Computed values

[PET-OMAD-S (machine-learned potential)] tetragonal MgAl2Se4 (I-42m), ε_biax = +1.5% in the (001) plane: V/N = 25.0 Å^3/atom
[PBEsol] tetragonal BeGeN2 (I-42d), (001) in-plane biaxial strain of +2.4%, no out-of-plane cell relaxation: computed direct band gap = 3.048 eV; vs expt.: unstrained BeGeN2 (Pmc21): band gap 4.9 eV (powder, diffuse reflectance)
[rVV10] rhombohedral Si2Se3 (R-3m): E_form = -0.12 eV/atom
[r2SCAN] tetragonal V6WMo (P4/mmm): V/N = 13.8 Å^3/atom
[PET-OMat-S (machine-learned potential)] trigonal CsKZn2P2 (P-3m1): softest optical mode frequency at q = 0 (negative if unstable) = 44.16 1/cm, lattice thermal conductivity (κxx + κyy + κzz)/3 at 300 K = 2.155 W m-1 K-1, κL perpendicular to c at 300 K = 2.943 W m-1 K-1, phonon thermal conductivity along the c-axis at 300 K = 0.580 W m-1 K-1, average κL at 300 K (isotopically pure) = 2.202 W m-1 K-1
[r2SCAN] Co3Al2Ge2 (Immm), +0.5% biaxial strain in the (100) plane: longest Al–neighbour distance in the first coordination sphere = 3.003 Å, strain along the (100) plane normal = -0.353 %
[r2SCAN] rhombohedral SrMg2TeO6 (R-3): softest optical mode frequency at q = 0 (negative if unstable) = 103.2 1/cm, average ε∞ = 3.193, orientationally averaged refractive index in the long-wavelength limit = 1.787
[HSE06] BaPtSnSi2 (I4mm): V/N = 22.0 Å^3/atom
[LDA] monoclinic SnPbGe3Si3 (Pm): θD from elastic constants = 330.5 K
[r2SCAN+rVV10] Ni2BiPTe2 (Pm): electronic DOS in a window of about ±0.4 eV centered on the Fermi energy = 0.440 states/eV per atom, maximum zone-centre phonon frequency ω_max of the modelled cell = 312.7 1/cm, ΔH_mix relative to NiPTe (P3m1) and NiBiTe (P3m1) = 7.160 meV atom⁻¹
[r2SCAN] Au5In (C2/m): electronic DOS in a window of about ±0.2 eV centered on the Fermi energy = 0.281 states/eV per atom, GH = 13.78 GPa, E_Hill = 40.00 GPa, ν (Hill average) = 0.451, isotropic aggregate VP = 3.034 km s⁻¹, speed of sound (shear waves, polycrystal) = 0.905 km s⁻¹
[HSE06] tetragonal silver zinc iodide (I-4): θD from elastic constants = 113.1 K
[r2SCAN] tetragonal Y3Co2Ga (P4/mmm), ε_biax = -2.25% in the (001) plane: electronic DOS in a window of about ±0.2 eV centered on the Fermi energy = 0.480 states/eV per atom, spin polarisation near the Fermi level = -3.85 %, largest on-site spin moment = 1.406 μB, strain energy = 9.648 meV atom⁻¹, mean in-plane normal stress in the tension-positive convention = -3.126 GPa
[rSCAN] L12 Ni3Ge, (111) in-plane biaxial strain of -4.5%, no out-of-plane cell relaxation: computed band gap = 0.00 eV
[r2SCAN] Ba2HgO2Br2 (C2/m), +2.4% uniaxial strain along [001] (remark: without LO-TO splitting): highest Γ-point phonon frequency = 586 1/cm
[optB88-vdW] tetragonal LiAg2NbSe4 (P-42m): CBM effective mass = 1.16 m₀
[r2SCAN] ScGa2AlN4 (Pmm2): static dielectric constant κ = 10.4
[r2SCAN] tetragonal Ti3WCo2 (P4/mmm): lattice parameter a = 3.043 Å, unit-cell edge length c = 9.035 Å, ρ_calc = 8.841 g/cc, mean nearest-neighbour distance = 2.607 Å, mean nearest-neighbour (NN) distance of tungsten for a coordination number of 8 = 2.677 Å
[LDA] trigonal AuCuCoSn (P3m1), P = 5 GPa: electronic DOS in a window of about ±0.2 eV centered on the Fermi energy = 0.604 states/eV per atom, mean magnitude of the group velocity on the Fermi surface = 3.700 10⁵ m/s
[rVV10] SnSeTe (P-3m1): V/N = 29.3 Å^3/atom
[r2SCAN] Al5PSb4 (R3m), at 3 GPa (remark: without LO-TO splitting): highest Γ-point phonon frequency = 442 1/cm
[r2SCAN] orthorhombic TiAl2 (Cmmm), ε_biax = -1% in the (100) plane: softest optical mode frequency at q = 0 (negative if unstable) = 224.8 1/cm
[r2SCAN+D3(BJ)] PF3 (Ama2), at 1 GPa (remark: doubtful): V/N = 15.5 Å^3/atom
[r2SCAN] orthorhombic YO2 (Immm), keeping the LaO2 lattice: computed direct band gap = 3.592 eV